We ran PET-OMAD-S (machine-learned potential) on Pb4SnSe3Te2 in Cm and found that its cell volume per atom is 29.9 Å³ per atom.
We ran r²SCAN on Nb3Al3C5 in P63/mmc and found that its enthalpy of formation is -0.44 eV per atom.
When Li2SbNbO6 in R-3 (+2% [11-20] uniaxial strain) is calculated with r²SCAN, the hole conductivity effective mass (directional harmonic mean) is 2.169 m0.
When B4AlNSb4 in R3m is calculated with SevenNet-0 (machine-learned potential), the Hill shear modulus is 32.11 GPa, the polycrystalline Young's modulus (Hill) is 85.66 GPa, the elastic tensor component C11 is 142.9 GPa, the elastic tensor component C12 is 76.47 GPa, the elastic tensor component C13 is 49.91 GPa and the elastic tensor component C33 is 137.7 GPa.
We ran PBE+D3(BJ) on Bi2Te3 (bismuth telluride) in R-3m (-2% (0001) biaxial strain) and found that its calculated electronic band gap is 0.37 eV. Experimentally, unstrained Bi2Te3 (R-3m) has a band gap of 0.15 eV (0 K).
We ran LDA on zinc-blende indium antimonide (+3% biaxial strain parallel to (001), zero out-of-plane strain) (remark: without LO-TO splitting) and found that its highest optical phonon frequency at Γ is 165 cm^-1. In experiments on unstrained InSb (zinc blende, F-43m), the highest zone-centre phonon is 180 cm⁻¹ (Raman spectroscopy).
We ran LDA on NbSSe in P-6m2 (-3% [0001] uniaxial strain) and found that its cell volume per atom is 18.7 Å³ per atom.
When Ba2ZrTiO6 in P4/mmm (started as P4/mmm) is calculated with GGA-PBE, the enthalpy of formation is -3.18 eV per atom.